Task: estimate the PET-OMat-S (machine-learned potential) result for Cu2Al3 (space group P-3m1) (+1.6% biaxial strain in the (0001) plane).
Answer: volume 15.2 Å³ per atom

Task: estimate the DFT (PBEsol) result for AlCu (space group No. 166) (-1% biaxial strain in the (0001) plane).
Answer: volume 13.1 Å³ per atom
In experiments on unstrained AlCu (C2/m), the volume is 14.03 Å³/atom (diffraction).

Q: What does SevenNet-0 (machine-learned potential) give for Ru₂PS (space group No. 25) (remark: doubtful: it relaxed to a cell whose proportions differ from the given one's by over 8%)?
A: The volume is 14.6 Å³ per atom.

Q: What does PBE+D3(BJ) give for WMo₃S₆Se₂ (space group No. 6)?
A: The volume is 17.9 Å³ per atom.

Q: What does DFT (r2SCAN) give for CdSO₄ (space group No. 216) (at 1.5 GPa)?
A: The volume is 23.3 Å³ per atom.
Experiment gives CdSO4 (Pmn21) at ambient pressure a volume of 12.12 Å³/atom (diffraction).

Q: What does PET-OMat-S (machine-learned potential) give for Sc₃In₂N₅ (space group No. 139) (-2% biaxial strain in the (001) plane)?
A: The volume is 11.9 Å³ per atom.

Q: What does DFT-LDA give for GeSb₂Se₂Te₂ (space group No. 119)?
A: The volume is 27.1 Å³ per atom.

Q: What does DFT (r2SCAN) give for FeIr3Ni2 (space group P3m1)?
A: The volume is 12.5 Å³ per atom.